Calculations on alpha-GaLiO2 with HSE06 hybrid DFT yield a calculated Eg^dir of 6.15 eV, a calculated SOC-corrected band gap of 5.95 eV, a density of 5.13 g/cm^3 and an E_hull (compound itself excluded from the hull) of 62 meV atom⁻¹. Measurements on GaLiO2 (Pna21) find a band gap of 5.6 eV (powder, optical band gap). Measurements on GaLiO2 (orthorhombic, class 2mm, Pna21) find a density of 4.19 g/cm³.
With HSE06 hybrid DFT, we obtain for monoclinic BaO16Sm2W4 in C2/c, #15 (remark: 4f levels left out) a calculated Eg^dir of 5.51 eV and a calculated SOC-corrected band gap of 5.44 eV.
With r²SCAN+rVV10, we obtain for the (02-21) face of rhombohedral Cs4Se9Sn3Sr in R3, #146 a γ_surf of 0.43 J/m2.
Calculations on monoclinic AuSe16W7 in Cm, #8 with r²SCAN+rVV10 (remark: the magnetic order is undecided) yield a net magnetization of 0.02 μB per atom.